Simulation summary

According to PW91, hcp Co ((0001) plane strained biaxially by -1.6%) has a magnetic moment of 1.5 μB per atom. Measurements on unstrained Co (P63/mmc) find a saturation moment per atom of 1.715 μB (single crystal, Magnetic balance from -183 degC up). According to PBEsol, a sheet of ZrS2 has an electron affinity of 5.3 eV. At the PBEsol level, ordered SrZr₀.₅Ti₀.₅O₃ (space group #87) shows a lattice constant a of 5.618 Å, a lattice constant c of 8.085 Å, a density of 5.340 g/cm³, a mean distance to the nearest neighbour of 2.099 Å, a shortest distance from O to its first shell of neighbours of 1.960 Å and a longest distance from O to its first shell of neighbours of 2.078 Å. At the PBE+D3(BJ) level, B₂NSb (space group #38) shows a density of states within about 0.4 eV of the Fermi level of 0.273 states/eV per atom. According to r2SCAN, AsCaIn (space group #194) (remark: doubtful) has a density of states within about 0.2 eV of the Fermi level of 0.466 states/eV per atom. According to PBE, WC-type NbN (space group P-6m2) (+0.75% biaxial strain in the (11-20) plane) has a density of states within about 0.2 eV of the Fermi level of 0.107 states/eV per atom, an energy relative to the unstrained cell of 2.530 meV/atom and a mean in-plane stress, positive in tension of 5.138 GPa. At the r2SCAN level, HfWO5 (space group Pmn21) (-1% biaxial strain in the (100) plane) shows an energy relative to the unstrained cell of 3.401 meV/atom and a mean in-plane stress, positive in tension of -3.615 GPa. According to PET-OMat-S (machine-learned potential), BaAu2Se2 (space group I4/mmm) has a formation energy of -0.7 eV per atom.